First-principles data

Compound	Case	experiment	Functional	Volume [Å³ per atom]
beta-silicon nitride	initial space group P63/m	volume 10.39 Å³/atom (150 K, diffraction)	GFN1-xTB (tight binding)	11.3